First-principles data

Task: estimate the r2SCANh result for rhombohedral Tl₃AsSe₃ (#160).
Answer: rigidity modulus μ of the isotropic aggregate 5.56 GPa, E_iso 15.1 GPa, Poisson's ratio of a randomly oriented polycrystal 0.363, elastic stiffness constant C11 25.8 GPa, elastic stiffness constant C12 14.2 GPa and elastic stiffness constant C13 15.4 GPa
Measurements on Tl3AsSe3 (R3m) find a C11 of 33.9 GPa (acoustic velocity).

Q: What does revTPSS give for rhodochrosite (MnCO₃)?
A: The rigidity modulus μ of the isotropic aggregate is 43.1 GPa, the E_iso is 113 GPa, the Poisson's ratio of a randomly oriented polycrystal is 0.314, the elastic stiffness constant C11 is 200 GPa, the elastic stiffness constant C12 is 86.0 GPa and the elastic stiffness constant C13 is 67.6 GPa.
In experiments on it, the C11 is 224 GPa (Brillouin scattering), the C12 is 93 GPa (Brillouin scattering) and the C13 is 76 GPa (Brillouin scattering).

Task: estimate the MS2 result for orthorhombic ZnSO₄·7H₂O (#19).
Answer: rigidity modulus μ of the isotropic aggregate 11.2 GPa, E_iso 29.4 GPa, Poisson's ratio of a randomly oriented polycrystal 0.319, elastic stiffness constant C11 39.0 GPa, elastic stiffness constant C12 21.1 GPa and elastic stiffness constant C13 22.3 GPa

Q: What does rVV10 give for alpha-SnSe (#62)?
A: The rigidity modulus μ of the isotropic aggregate is 15.6 GPa, the E_iso is 39.8 GPa, the Poisson's ratio of a randomly oriented polycrystal is 0.273, the elastic stiffness constant C11 is 54.9 GPa, the elastic stiffness constant C12 is 12.2 GPa and the elastic stiffness constant C13 is 15.5 GPa.
As measured, it has a shear modulus of 9.7 GPa (ultrasonic pulse echo), a Young's modulus of 26.4 GPa (ultrasonic pulse echo) and a Poisson's ratio of 0.22 (α).

Q: What does revTPSS give for B1 AgCl?
A: The rigidity modulus μ of the isotropic aggregate is 5.64 GPa, the E_iso is 16.3 GPa, the Poisson's ratio of a randomly oriented polycrystal is 0.445, the elastic stiffness constant C11 is 71.1 GPa, the elastic stiffness constant C12 is 38.8 GPa and the elastic stiffness constant C13 is 38.8 GPa.
Measurements on it find a shear modulus of 7.94 GPa (rock salt, 295 K, Hill average of single-crystal elastic constants, ultrasonic pulse), a Young's modulus of 19.98 GPa (face centered cubic), a Poisson's ratio of 0.41 (cerargyrite), a C11 of 60.1 GPa (single crystal, 293 K, ultrasonic) and a C12 of 36.2 GPa (NaCl type, single crystal, 298 K).

Q: What does HSE06 give for cubic SnBaO₃ (#221)?
A: The rigidity modulus μ of the isotropic aggregate is 102 GPa, the E_iso is 253 GPa, the Poisson's ratio of a randomly oriented polycrystal is 0.236, the elastic stiffness constant C11 is 293 GPa, the elastic stiffness constant C12 is 93.1 GPa and the elastic stiffness constant C13 is 93.1 GPa.
As measured, SnBaO3 (Pm-3m) has a shear modulus of 99.9 GPa (cubic, ceramic, 298 K, about 95% dense), a Young's modulus of 244 GPa (ceramic, 298 K, 95% dense) and a Poisson's ratio of 0.22 (cubic, ceramic).

Task: estimate the revTPSS result for B2 ZnCu.
Answer: rigidity modulus μ of the isotropic aggregate 41.9 GPa, E_iso 115 GPa, Poisson's ratio of a randomly oriented polycrystal 0.368, elastic stiffness constant C11 155 GPa, elastic stiffness constant C12 140 GPa and elastic stiffness constant C13 140 GPa
When it is measured, the shear modulus is 36.9 GPa (298 K, Hill average of single-crystal elastic constants, ultrasonic), the Poisson's ratio is 0.356 (298 K, adiabatic, Hill average of single-crystal elastic constants, ultrasonic), the C11 is 140 GPa (0 K, ultrasonic pulse-echo down to 4.2 K) and the C12 is 109.7 GPa (298 K, adiabatic). When ZnCu (bcc) is measured, the Young's modulus is 98.067 GPa (polycrystal).

Q: What does r2SCAN+D3 give for cubic NbC?
A: The rigidity modulus μ of the isotropic aggregate is 221 GPa, the E_iso is 539 GPa, the Poisson's ratio of a randomly oriented polycrystal is 0.220, the elastic stiffness constant C11 is 704 GPa, the elastic stiffness constant C12 is 128 GPa and the elastic stiffness constant C13 is 128 GPa.
Measurements on it find a shear modulus of 200 GPa (cubic, 293 K), a Young's modulus of 580 GPa, a Poisson's ratio of 0.22 (298 K), a C11 of 620 GPa (rock salt, single crystal) and a C12 of 200 GPa (rock salt, single crystal).

Q: What does r2SCAN+D3 give for monoclinic Sn₄Ni₃ (#12)?
A: The rigidity modulus μ of the isotropic aggregate is 58.3 GPa, the E_iso is 150 GPa, the Poisson's ratio of a randomly oriented polycrystal is 0.288, the elastic stiffness constant C11 is 211 GPa, the elastic stiffness constant C12 is 75.2 GPa and the elastic stiffness constant C13 is 73.5 GPa.
Experiment gives it a shear modulus of 45 GPa, a Young's modulus of 133.3 GPa (monoclinic) and a Poisson's ratio of 0.33 (298 K).

Task: estimate the PBE0 result for half-Heusler CoTiSb.
Answer: rigidity modulus μ of the isotropic aggregate 89.0 GPa, E_iso 226 GPa, Poisson's ratio of a randomly oriented polycrystal 0.272, elastic stiffness constant C11 308 GPa, elastic stiffness constant C12 93.9 GPa and elastic stiffness constant C13 93.9 GPa
When it is measured, the Young's modulus is 196 GPa (sound velocities).

Q: What does vdW-DF2 give for cubic SrF2 (Fm-3m)?
A: The rigidity modulus μ of the isotropic aggregate is 31.2 GPa, the E_iso is 81.0 GPa, the Poisson's ratio of a randomly oriented polycrystal is 0.297, the elastic stiffness constant C11 is 115 GPa, the elastic stiffness constant C12 is 42.2 GPa and the elastic stiffness constant C13 is 42.2 GPa.
In the lab, it shows a shear modulus of 35 GPa (cubic, polycrystal, 293 K), a Young's modulus of 88 GPa (298 K), a Poisson's ratio of 0.29 (cubic, 293 K, polycrystal average from single-crystal data), a C11 of 123.5 GPa (fluorite, single crystal, 300 K, ultrasonic) and a C12 of 44.6 GPa (single crystal, 298 K, adiabatic).

Q: What does rVV10 give for Be4B (P4/nmm)?
A: The rigidity modulus μ of the isotropic aggregate is 153 GPa, the E_iso is 337 GPa, the Poisson's ratio of a randomly oriented polycrystal is 0.102, the elastic stiffness constant C11 is 378 GPa, the elastic stiffness constant C12 is -15.8 GPa and the elastic stiffness constant C13 is 57.4 GPa.
As measured, it has a shear modulus of 135 GPa (ceramic, contains BeO and BeB2 impurities, some porosity) and a Poisson's ratio of 0.094 (ceramic, 1.5% voids).